Simulation summary

## tetragonal FeMn in P4/mmm, #123
CHGNet 0.3.0 (machine-learned potential) results
mean atomic volume: 10.5 Å³ per atom

## tetragonal NaAgO in P4/mmm, #123, under 2.5 GPa pressure
PW91 results
mean atomic volume: 15.4 Å³ per atom
expt.: NaAgO (I-4m2) at ambient pressure: volume = 17.37 Å³/atom (diffraction)

## monoclinic Cd3HgS4 in Pm, #6, under 4.5 GPa pressure
Stillinger-Weber (force field) results
mean atomic volume: 23.3 Å³ per atom

## NbWSSe3 in P3m1, +0.5% biaxial strain in the (0001) plane
GFN1-xTB (tight binding) results
mean atomic volume: 18.0 Å³ per atom

## LiNbO3 in Pm-3m
MACE-MPA-0+D3(BJ) (machine-learned potential) results
mean atomic volume: 12.6 Å³ per atom
expt.: LiNbO3 (R3c): volume = 10.62 Å³/atom (293 K, diffraction)

## tetragonal TiZrSr2O6 in P4mm, #99
rigid-ion Morse (force field) results
remark: doubtful
mean atomic volume: 13.3 Å³ per atom

## rhombohedral Ge5SiN8 in R-3m, #166, +1% (10-10) biaxial strain
MACE-MPA-0 (machine-learned potential) results
mean atomic volume: 10.1 Å³ per atom

## orthorhombic AlInSb2 in Pmn21, #31
DFT (PBE) results
mean atomic volume: 33.3 Å³ per atom

## orthorhombic Hg2CdTe3 in Imm2, #44, -2.4% (001) biaxial strain
DFT-LDA results
mean atomic volume: 33.3 Å³ per atom

## orthorhombic Mg5S2Se2Te in Imm2, #44
DFT-LDA results
mean atomic volume: 25.7 Å³ per atom

## orthorhombic perovskite NbKO3, initial space group Amm2
DFT (PBE) results
mean atomic volume: 13.4 Å³ per atom
expt.: volume = 12.94 Å³/atom (diffraction)

## rhombohedral In4S3Se3 in R32, #155, -1.2% (10-10) biaxial strain
DFT (r2SCAN) results
mean atomic volume: 23.8 Å³ per atom